With linear response in r2SCAN, we obtain for AlTi3Nb2N3 (P4/mmm) (spin-orbit: if heavy) a λ of 0.60.
With r2SCAN meta-GGA, we obtain for ScB₃ (213̄1) (P6/mmm, hexagonal) a surface energy σ of 1.59 J/m².
With r2SCAN meta-GGA, we obtain for KTlSe (P3m1, trigonal) an ε∞ (r2SCAN) of 5.61.
Calculations on ZnSnO2 (P42/m) with r2SCAN+rVV10 yield a density ρ of 6.05 g/cm³, an energy relative to competing phases of 192 meV/atom and a cohesive energy of 4.08 eV/atom.
Calculations on MgWC₂ (R3̄m, rhombohedral) with r2SCAN meta-GGA yield a median-to-maximum ratio of the plasma frequencies along the three principal axes of 1, a flat-surface solar absorptance of 50 %, a visible light transmittance of a film 10 nm thick of 31 %, a plasmonic figure of merit −ε′/ε″ at 633 nm of 0.15, a reflectivity R(λ = 633 nm) of 52 % and a polarization contrast in reflectance at 633 nm of 33 points.
Calculations on Rh₂WO₆ (P321, trigonal) with r2SCAN+U yield an average volume per atom of 10.7 Å^3/atom.
Calculations on BeZnSnGeAs₄ (I4̄, tetragonal) with HSE06 with spin-orbit coupling, on the junction's k-mesh yield a theoretical Eg of the junction material (with SOC) of 1.30 eV.
Calculations on RaNbO₃ (P6₃/mmc, hexagonal) with HSE06 hybrid DFT yield an average volume per atom of 15.0 Å^3/atom.
Calculations on BiVO₄ (bismuth orthovanadate) (I4̄2m, tetragonal) with r2SCAN, static, by perturbation theory yield a static powder d_eff of 13.70 pm/V and a largest zero-frequency second-harmonic coefficient d for co-polarized fields of 18.72 pm/V.
Calculations on LiBe₂BO₄ (010) (Pmn2₁, orthorhombic) with r2SCAN meta-GGA yield an ionization energy of 6.19 eV.
With r2SCAN+D4, we obtain for TiTe5 (Cmcm) an average volume per atom of 32.3 Å^3/atom.
Calculations on Rb₂Si₂O₅ (rubidium disilicate) (R3̄, rhombohedral) with r2SCAN meta-GGA yield a net spin moment of 0.00 μB/atom.
With r2SCAN meta-GGA, we obtain for Lu₂CN (P4/mmm, tetragonal) a current spin polarization (I_maj − I_min)/(I_maj + I_min) of 0.00 %, a smallest unscreened plasma frequency for any polarisation direction of 5.17 eV, a ħω_p (largest principal component) of 5.96 eV, a resistivity × mean free path (ρλ) of 10.4 10⁻¹⁶ Ω m², a minimum ρλ over the transport axes of 8.7 10⁻¹⁶ Ω m² and a resistivity × electron MFP, worst axis of 11.6 10⁻¹⁶ Ω m².
With r2SCAN meta-GGA, we obtain for Mg₁₃GeO₁₂ (R3̄m, rhombohedral) an average volume per atom of 9.9 Å^3/atom.
Calculations on MgIn₃GeP₅ (C222₁, orthorhombic) with HSE06 hybrid DFT yield an average volume per atom of 24.2 Å^3/atom.
With r2SCAN meta-GGA, we obtain for the (111) surface of Ra2YBiO6 (Fm-3m) a surface energy σ of 1.65 J/m².
Calculations on ScAlF₆ (R3̄, rhombohedral) with r2SCAN meta-GGA yield a density ρ of 2.97 g/cm³, an energy relative to competing phases of -5 meV/atom and a cohesive energy of 5.68 eV/atom.
Calculations on CsLaSiO4 (P21/c) with r2SCAN meta-GGA yield an average volume per atom of 16.0 Å^3/atom.
With r2SCAN meta-GGA, we obtain for MoRe (Pm-3m) a logarithmic average phonon frequency ω_log of 14.2 meV, a λL (clean limit, r2SCAN) of 33 nm, a ξ0 (clean limit, r2SCAN) of 20 nm, a relative spread of the superconducting gap Δk across the Fermi surface in r2SCAN of 33 % and a λ⟨ω²⟩ (r2SCAN) of 384 meV².
With r2SCAN meta-GGA, we obtain for CrO2 (I4/m) a width of the transparency window above the lowest plasmon of 0.00 eV, a width of the hyperbolic energy window of 0.00 eV, a CIELAB chroma of 15, a CIE L* of 37, a color coordinate a* of -6 and a color coordinate b* of -14.
With r2SCANh, we obtain for ZnTiO₃ (zinc metatitanate) (P2₁/c, monoclinic) a theoretical band gap of 4.11 eV. Experimentally, ZnTiO3 (R-3) has a band gap of 3.1 eV.
Calculations on PtSn₂O₆ (P4₂/mnm, tetragonal) with DD-r2SCANH with spin-orbit coupling yield a theoretical band gap of 3.54 eV.
Calculations on Tc₂Ru₂C (P6₃/mmc, hexagonal) with r2SCAN meta-GGA yield a density ρ of 11.14 g/cm³, an energy relative to competing phases of 53 meV/atom, a cohesive energy of 6.56 eV/atom and a DOS at EF of 0.66 per eV per atom.
Calculations on BiInTe (Pnma, orthorhombic) (temperature: 600, bands: hse06, carriers: electrons, doping: 19) with r2SCAN's bands fitted to HSE06's (with spin-orbit coupling) yield an input bandgap (HSE06+SOC) of 0.28 eV.
Calculations on NdTaO4 (Cmc21) with r2SCANh yield an average volume per atom of 13.3 Å^3/atom. In experiments on NdTaO4 (C2/c), the volume is 13.12 Å³/atom (diffraction).
Calculations on Cs₃CuSi₄ (Pmmn, orthorhombic) with HSE06 hybrid DFT yield a theoretical minimum direct band gap of 1.70 eV, a theoretical Eg (with SOC) of 1.61 eV, a density ρ of 3.45 g/cm³ and an energy relative to competing phases of -16 meV/atom.
With DD-r2SCANH, we obtain for Ca₅Ti₄O₁₃ (Cmc2₁, orthorhombic) a minimum direct energy gap less the fundamental gap with the dielectric-dependent hybrid DD-r²SCANH of 0.00 eV.
Calculations on CsSr₂I₅ (Cmcm, orthorhombic) with HSE06 hybrid DFT yield an E_f of -1.86 eV/atom.
With r2SCAN meta-GGA, we obtain for Mg₃ZnS₄ (P4̄3m, cubic) a G of 24 GPa and a Young's modulus of 63 GPa.
Calculations on Tm₄S₃ (R3̄m, rhombohedral) with GGA-PBEsol yield an average volume per atom of 21.0 Å^3/atom.
Calculations on NaZn₂Cr₂O₁₀H₃ (C2/m, monoclinic) with HSE06 hybrid DFT yield a theoretical band gap of 3.64 eV.
With r2SCAN+D4, we obtain for AlGeS (R-3m) an E_f of -0.66 eV/atom.